DFT results

crystal & space group & system & theory & V/N [Å³ per atom] & experiment \\
\hline
MgCdZn2S4 & P3m1 & 2 + 2 superlattice & LDA & 21.0 & - \\
CsO & Immm & - & MACE-MPA-0+D3(BJ) (machine-learned potential) & 27.3 & volume 26.11 Å³/atom (diffraction) \\
Ti2PI & P-6m2 & - & PET-OMat-S (machine-learned potential) & 18.9 & - \\
PtTiSe2Te2 & P3m1 & 1:1 superlattice & PET-MAD-S 1.6 (machine-learned potential) & 25.2 & - \\
PdNiBaAs2 & P2_1/m & 1:1 superlattice & PET-OMat-S (machine-learned potential) & 21.8 & - \\
Al2CO & R3m & - & GGA-PBEsol & 11.4 & - \\
NiCoFeMn & Pmmn & 1:1 superlattice & PET-OMat-S (machine-learned potential) & 11.5 & - \\
W2FeMnSi4 & Pmc2_1 & 2:2 superlattice & GGA-PBEsol & 13.0 & - \\
Al2InAs2P & P3m1 & - & GGA-PBEsol & 23.7 & - \\
wurtzite AlAs & - & - & GGA-PBEsol & 23.0 & AlAs (F-43m): volume 22.67 Å³/atom (diffraction) \\
La4Sb2F4BrCl & Pmm2 & 2:2 superlattice & SevenNet-0 (machine-learned potential) & 23.0 & - \\
MoNbSe4 & P-6m2 & - & GFN1-xTB (tight binding) & 18.8 & - \\